Q: What does RPBE give for tetragonal hafnium molybdenum nitride (HfMoN2) (space group P4/mmm)?
A: The D(E) averaged from about 0.2 eV below to about 0.2 eV above EF is 0.653 states/eV per atom and the average Fermi velocity is 4.825 10⁵ m/s.

Task: estimate the DFT-PBE result for rhombohedral Al2AsSb (space group R3m).
Answer: theoretical minimum direct band gap 0.479 eV

Q: What does DFT-PBE give for chalcopyrite zinc silicon arsenide (space group I-42d) ((100) in-plane biaxial strain of -1%)?
A: The electron effective mass m* is 0.34 m_0.

Q: What does DFT-r2SCAN give for tetragonal rubidium iron cobalt fluoride (Rb3Fe2CoF9) (space group P4/mmm)?
A: The maximum spin magnetic moment on a single atom is 3.770 μ_B.

Task: estimate the DFT-r2SCAN result for perovskite cesium calcium fluoride.
Answer: mean atomic volume 18.4 Å³/atom

Measurements on unstrained TiO2 (anatase, I41/amd) find an electron mass of 1 m_e (smallest effective mass, slightly oxygen-deficient).
Q: What does DFT-r2SCAN give for anatase titanium dioxide ((100)-plane biaxial strain: +3%, cell clamped out of plane)?
A: The electron effective mass m* is 0.68 m_0.

Task: estimate the PBE0 result for trigonal In6P3As2Sb (space group P3m1).
Answer: theoretical energy band gap 0.41 eV

Experimentally, Ga (Cmce) has a volume of 19.59 Å³/atom (diffraction).
Task: estimate the BLYP result for orthorhombic gallium (space group Cmce).
Answer: mean atomic volume 22.6 Å³/atom

Task: estimate the DFT-PBE result for orthorhombic lanthanum indate (+1.5% [010] uniaxial strain).
Answer: electron effective mass m* 0.48 m_0

Q: What does PBE+D3(BJ) give for orthorhombic tin silicide (Sn2Si3) (space group Imm2)?
A: The D(E) averaged from about 0.2 eV below to about 0.2 eV above EF is 0.063 states/eV per atom.

Q: What does DFT-PBE give for orthorhombic Cd4SSeTe2 (space group Pmm2)?
A: The mean atomic volume is 25.6 Å³/atom.

Task: estimate the SevenNet-0 (machine-learned potential) result for monoclinic tungsten molybdenum silicide (WMoSi4) (space group P2).
Answer: frequency of the lowest Γ-point optical mode (negative values denote imaginary frequencies) 65.12 1/cm

Q: What does PBE+D3 give for rhombohedral gallium aluminum nitride (GaAl6N7) (space group R3m)?
A: The mean atomic volume is 10.7 Å³/atom.

Q: What does DFT-PBEsol give for orthorhombic intermetallic MnFePtNi (space group Pmmm)?
A: The magnetic moment is 1.81 μ_B/atom.

Q: What does DFT (LDA) give for a sheet of V3GeSe8 (+4.8% biaxial strain in its plane)?
A: The D(E) averaged from about 0.2 eV below to about 0.2 eV above EF is 0.671 states/eV per atom, the spin polarization near the Fermi level is 17.58 % and the maximum spin magnetic moment on a single atom is 0.603 μ_B.

Experiment gives LiAlO2 (P41212) at ambient pressure a volume of 10.43 Å³/atom (345 K, diffraction).
Task: estimate the DFT-PBE result for α-LiAlO2 (space group R-3m) (at 3 GPa).
Answer: mean atomic volume 8.1 Å³/atom